Sn$_{5}$CdTe$_{6}$ [C2/m], [010] axis strained uniaxially by +3% by DFT-r2SCAN => cell volume per atom 32 Å3/atom
Mo$_{2}$CrN [P6$_{3}$/mmc] by DFT-PBEsol => cell volume per atom 12 Å3/atom
Cu$_{3}$ZnAl$_{2}$ [Imma] by DFT-r2SCAN => cell volume per atom 13 Å3/atom
LuNi2Si3 [I4/mmm] by DFT-PBEsol => cell volume per atom 14 Å3/atom
ordered Cd$_{0.25}$Hg$_{0.25}$Zn$_{0.5}$S [Fmm2] by DFT-PBEsol => cell volume per atom 22 Å3/atom
Cu$_{3}$SbSe$_{4}$ [Amm2] by DFT-r2SCAN => cell volume per atom 22 Å3/atom; vs lab value: Cu3SbSe4 (I-42m): volume = 22.59 Å³/atom (diffraction)
Au5Cu3 [P4/mmm] by optB88-vdW => cell volume per atom 16 Å3/atom
orthorhombic cesium lead tribromide by MACE-MPA-0 (machine-learned potential) => cell volume per atom 41 Å3/atom; vs lab value: volume = 39.66 Å³/atom (293 K, diffraction)
RbPrSe$_{2}$ [R$\bar{3}$m], at a pressure of 2 GPa by CHGNet 0.3.0 (machine-learned potential) => cell volume per atom 32 Å3/atom; vs lab value: RbPrSe2 (R-3m) at ambient pressure: volume = 32.34 Å³/atom (153 K, diffraction)
Ca$_{5}$TaSb$_{3}$O$_{15}$ [P3m1] by DFT-r2SCAN => cell volume per atom 13 Å3/atom
Mg2Pt9Au [P4/mmm] by DFT-PBEsol => cell volume per atom 15 Å3/atom
ordered Ga$_{0.25}$Al$_{0.75}$As [P$\bar{4}$3m] by SevenNet-0 (machine-learned potential) => cell volume per atom 24 Å3/atom
RbYbSe$_{2}$ [R$\bar{3}$m], (0001) in-plane biaxial strain of +0.5% by DFT-PBEsol (remark: doubtful: two programs disagree under PBEsol) => cell volume per atom 30 Å3/atom
In3Y4BN8 [P3m1] by DFT-PBEsol => cell volume per atom 16 Å3/atom
ordered ZrSe$_{0.75}$S$_{0.25}$ [C2] by PET-OMat-S (machine-learned potential) => cell volume per atom 20 Å3/atom
Mn3Si [Pm-3n] by DFT-PBEsol => cell volume per atom 11 Å3/atom; vs lab value: Mn3Si (Fm-3m): volume = 11.67 Å³/atom (diffraction)
VPt2SSe5 [Cm] by rev-vdW-DF2 => cell volume per atom 21 Å3/atom
HfRh$_{4}$In$_{2}$Si [P4/mmm], (001) in-plane biaxial strain of +1% by PET-OMat-S (machine-learned potential) => cell volume per atom 16 Å3/atom
Sb$_{2}$Ga$_{3}$As$_{5}$ [Imm2] by SG4 => cell volume per atom 26 Å3/atom
ordered Pt$_{2}$AgIn$_{0.5}$Ga$_{0.5}$ [P4/mmm], (001) in-plane biaxial strain of +2% by DFT-PBEsol => cell volume per atom 16 Å3/atom
PbSnTe2 [Amm2] by rev-vdW-DF2 => cell volume per atom 33 Å3/atom
In5PSb4 [Cmmm] by CHGNet 0.3.0 (machine-learned potential) => cell volume per atom 28 Å3/atom
ZrW2 [Fd-3m] by optB88-vdW => cell volume per atom 19 Å3/atom; vs lab value: volume = 18.51 Å³/atom (diffraction)
Ba$_{2}$TiSnO$_{6}$ [P4/mmm] by WC => cell volume per atom 13 Å3/atom